Calculated properties

compound & symmetry & case & experiment & theory & atomic volume [Å³/atom] \\
\hline
WTiSi$_{2}$C$_{4}$ & P3m1 & - & - & r²SCAN & 11.7 \\
TiNbVW & F-43m & +0.75% biaxial strain in the (001) plane & - & HSE06 & 15.8 \\
In$_{2}$Ga$_{2}$BAs$_{5}$ & I$\bar{4}$m2 & - & - & GAM & 24.5 \\
BaAg$_{2}$SnO$_{4}$ & I222 & - & - & PBEsol & 16.3 \\
Ga$_{2}$Te$_{4}$S & C2/m & - & - & HSE06+D3(BJ) & 27.3 \\
MnGa$_{4}$ & Im$\bar{3}$m & - & - & vdW-DF2 & 20.0 \\
CuAl & P4$_{2}$/mmc & - & CuAl (C2/m): volume = 14.03 Å³/atom (diffraction) & TPSS & 13.4 \\
PbSnSTe & C2/m & - & - & SG4 & 27.9 \\
InBN$_{2}$ & P$\bar{4}$m2 & - & - & PBEsol & 9.9 \\
ordered Al$_{0.25}$Ga$_{0.75}$P$_{0.25}$As$_{0.5}$Sb$_{0.25}$ & P1 & - & - & r²SCAN & 23.6 \\
V$_{2}$W & P$\bar{3}$m1 & - & - & r²SCAN & 14.1 \\
lead metavanadate & C2/m & - & - & r²SCAN & 15.3 \\
ordered Cs$_{0.5}$K$_{0.5}$InPb & P4mm & - & - & MACE-MPA-0 (machine-learned potential) & 39.4 \\
RbLi2As & R-3m, #166 & - & - & LDA & 23.7 \\
nickel germanide & P4/nmm & - & NiGe (Pnma): volume = 13.40 Å³/atom (diffraction) & HSE06 & 12.8 \\
Ag2HgSnTe4 & I-42m, #121 & - & - & N12 & 33.5 \\